First-principles data

Task: estimate the B3LYP result for Sc5 Si3 in #193.
Answer: atomic volume 20.0 Å³ per atom

Task: estimate the AFQMC result for cubic lead difluoride (r2SCAN-optimized structure) (remark: in a supercell of 6 atoms, carried to the infinite crystal by the RPA).
Answer: atomic volume 17.0 Å³ per atom
In experiments on PbF2 (Fm-3m), the volume is 17.38 Å³/atom (diffraction).

Task: estimate the B3LYP result for BaEu2ZnO5 in Pnma.
Answer: atomic volume 14.9 Å³ per atom
When it is measured, the volume is 14.48 Å³/atom (diffraction).

Q: What does vdW-DF-cx give for chalcopyrite silver indium ditelluride?
A: The atomic volume is 33.4 Å³ per atom.
Measurements on it find a volume of 33.02 Å³/atom (diffraction).